Computed values

When Ti2Ag5Au in #65 is calculated with PBEsol, the ν (Hill average) is 0.345, the longitudinal wave velocity of the polycrystalline aggregate is 4.401 km/s, the polycrystalline shear wave velocity is 2.139 km/s and the θ_D from the mean sound velocity is 281.5 K.
We ran PBEsol on LiBeZrAu in #216 and found that its ν (Hill average) is 0.324, its longitudinal wave velocity of the polycrystalline aggregate is 4.667 km/s, its polycrystalline shear wave velocity is 2.383 km/s and its θ_D from the mean sound velocity is 322.5 K.
We ran PBEsol on NaRa2O6Cl in #225 and found that its ν (Hill average) is 0.284, its longitudinal wave velocity of the polycrystalline aggregate is 4.503 km/s, its polycrystalline shear wave velocity is 2.472 km/s and its θ_D from the mean sound velocity is 343.5 K.
We ran PBEsol on Mg2RuZn in #44 and found that its ν (Hill average) is 0.287, its longitudinal wave velocity of the polycrystalline aggregate is 5.031 km/s, its polycrystalline shear wave velocity is 2.751 km/s and its θ_D from the mean sound velocity is 365.9 K.
When Nb3W5 in #229 is calculated with r2SCAN, the ν (Hill average) is 0.328, the longitudinal wave velocity of the polycrystalline aggregate is 5.160 km/s, the polycrystalline shear wave velocity is 2.610 km/s and the θ_D from the mean sound velocity is 341.6 K.
Measurements on ScN (Fm-3m) find a Debye temperature of 721 K. We ran r2SCAN on rock-salt ScN in #225 and found that its ν (Hill average) is 0.187, its longitudinal wave velocity of the polycrystalline aggregate is 10.12 km/s, its polycrystalline shear wave velocity is 6.281 km/s and its θ_D from the mean sound velocity is 914.3 K.
When MgNi4Sb in #216 is calculated with PBEsol, the ν (Hill average) is 0.344, the longitudinal wave velocity of the polycrystalline aggregate is 5.239 km/s, the polycrystalline shear wave velocity is 2.553 km/s and the θ_D from the mean sound velocity is 362.5 K.
When Pt6AuSb in Fm-3m is calculated with PBEsol, the ν (Hill average) is 0.413, the longitudinal wave velocity of the polycrystalline aggregate is 3.911 km/s, the polycrystalline shear wave velocity is 1.505 km/s and the θ_D from the mean sound velocity is 202.1 K.
We ran r2SCAN on TiNbAl4 in #216 and found that its ν (Hill average) is 0.194, its longitudinal wave velocity of the polycrystalline aggregate is 7.958 km/s, its polycrystalline shear wave velocity is 4.904 km/s and its θ_D from the mean sound velocity is 642.6 K.
We ran PBEsol on GaNbO4 in #216 and found that its ν (Hill average) is 0.412, its longitudinal wave velocity of the polycrystalline aggregate is 6.745 km/s, its polycrystalline shear wave velocity is 2.609 km/s and its θ_D from the mean sound velocity is 301.2 K.
We ran PBEsol on Sr8RuRh3 in #221 and found that its ν (Hill average) is 0.332, its longitudinal wave velocity of the polycrystalline aggregate is 3.260 km/s, its polycrystalline shear wave velocity is 1.635 km/s and its θ_D from the mean sound velocity is 174.1 K.
When Sc3GaO in #221 is calculated with PBEsol, the ν (Hill average) is 0.231, the longitudinal wave velocity of the polycrystalline aggregate is 6.825 km/s, the polycrystalline shear wave velocity is 4.037 km/s and the θ_D from the mean sound velocity is 529.2 K.
We ran PBEsol on HfPdCu4 in #216 and found that its ν (Hill average) is 0.325, its longitudinal wave velocity of the polycrystalline aggregate is 4.915 km/s, its polycrystalline shear wave velocity is 2.502 km/s and its θ_D from the mean sound velocity is 354.1 K.
We ran PBEsol on Fr2NaTlF6 in #225 and found that its ν (Hill average) is 0.283, its longitudinal wave velocity of the polycrystalline aggregate is 2.950 km/s, its polycrystalline shear wave velocity is 1.622 km/s and its θ_D from the mean sound velocity is 202.9 K.
In experiments on SiO2 (amorphous), the Poisson's ratio is 0.17 (glass). When beta-cristobalite SiO2 in #122 is calculated with PBEsol (remark: doubtful), the ν (Hill average) is 0.044.
Experimentally, GaN (P63mc) has a Poisson's ratio of 0.183 (298 K), a longitudinal speed of sound of 7.799 km/s (single crystal, average of measured single-crystal elastic constants) and a transverse speed of sound of 4.444 km/s (single crystal, average of measured single-crystal elastic constants). Experimentally, GaN (wurtzite, P63mc) has a Debye temperature of 600 K. We ran PBEsol on B1 GaN and found that its ν (Hill average) is 0.229, its longitudinal wave velocity of the polycrystalline aggregate is 7.686 km/s, its polycrystalline shear wave velocity is 4.559 km/s and its θ_D from the mean sound velocity is 712.0 K.
We ran PBEsol on ZrRuS in #216 and found that its ν (Hill average) is 0.367, its longitudinal wave velocity of the polycrystalline aggregate is 5.647 km/s, its polycrystalline shear wave velocity is 2.585 km/s and its θ_D from the mean sound velocity is 336.9 K.
We ran HSE06 on PdSnTe in #216 and found that its ν (Hill average) is 0.374, its longitudinal wave velocity of the polycrystalline aggregate is 3.629 km/s, its polycrystalline shear wave velocity is 1.629 km/s and its θ_D from the mean sound velocity is 188.3 K.
When Ga2SnTe4 in #12 is calculated with r2SCAN, the ν (Hill average) is 0.276, the longitudinal wave velocity of the polycrystalline aggregate is 2.497 km/s, the polycrystalline shear wave velocity is 1.389 km/s and the θ_D from the mean sound velocity is 142.5 K.
We ran HSE06 on CdSiF6 in Fm-3m and found that its ν (Hill average) is 0.350.
When Sc3AlPb in #221 is calculated with PBEsol, the ν (Hill average) is 0.244, the longitudinal wave velocity of the polycrystalline aggregate is 4.383 km/s, the polycrystalline shear wave velocity is 2.551 km/s and the θ_D from the mean sound velocity is 284.9 K.
We ran PBEsol on RbKSe in #216 and found that its ν (Hill average) is 0.303, its longitudinal wave velocity of the polycrystalline aggregate is 3.033 km/s, its polycrystalline shear wave velocity is 1.613 km/s and its θ_D from the mean sound velocity is 157.4 K.
We ran PBEsol+D3(BJ) on NaLiS in F-43m and found that its ν (Hill average) is 0.302, its longitudinal wave velocity of the polycrystalline aggregate is 5.810 km/s, its polycrystalline shear wave velocity is 3.096 km/s and its θ_D from the mean sound velocity is 387.8 K.
When Ra2LaFeO6 in #225 is calculated with PBEsol (remark: not the ground state), the ν (Hill average) is 0.302, the longitudinal wave velocity of the polycrystalline aggregate is 5.121 km/s, the polycrystalline shear wave velocity is 2.726 km/s and the θ_D from the mean sound velocity is 368.9 K.
We ran PBEsol on TiTaIr2 in #6 and found that its ν (Hill average) is 0.370, its longitudinal wave velocity of the polycrystalline aggregate is 4.538 km/s, its polycrystalline shear wave velocity is 2.063 km/s and its θ_D from the mean sound velocity is 278.3 K.
We ran PBEsol on AuSbSn in F-43m and found that its ν (Hill average) is 0.430, its longitudinal wave velocity of the polycrystalline aggregate is 3.152 km/s, its polycrystalline shear wave velocity is 1.105 km/s and its θ_D from the mean sound velocity is 127.2 K.
We ran PBEsol on RuNiSi2 in Cm and found that its ν (Hill average) is 0.302, its longitudinal wave velocity of the polycrystalline aggregate is 6.974 km/s, its polycrystalline shear wave velocity is 3.717 km/s and its θ_D from the mean sound velocity is 541.0 K.
When RuPdNi2 in #123 is calculated with HISS, the ν (Hill average) is 0.321, the longitudinal wave velocity of the polycrystalline aggregate is 5.754 km/s, the polycrystalline shear wave velocity is 2.952 km/s and the θ_D from the mean sound velocity is 427.4 K.
When WV2 in #227 is calculated with HSE06, the ν (Hill average) is 0.325, the longitudinal wave velocity of the polycrystalline aggregate is 5.935 km/s, the polycrystalline shear wave velocity is 3.025 km/s and the θ_D from the mean sound velocity is 419.9 K.
When AgS2 in #205 is calculated with r2SCAN, the ν (Hill average) is 0.368, the longitudinal wave velocity of the polycrystalline aggregate is 4.350 km/s, the polycrystalline shear wave velocity is 1.990 km/s and the θ_D from the mean sound velocity is 246.9 K.
We ran r2SCAN on HfTi3CN3 in #221 and found that its ν (Hill average) is 0.210, its longitudinal wave velocity of the polycrystalline aggregate is 8.560 km/s, its polycrystalline shear wave velocity is 5.184 km/s and its θ_D from the mean sound velocity is 785.3 K.
We ran HISS on Mo3Ni in #223 and found that its ν (Hill average) is 0.322, its longitudinal wave velocity of the polycrystalline aggregate is 6.598 km/s, its polycrystalline shear wave velocity is 3.380 km/s and its θ_D from the mean sound velocity is 467.9 K.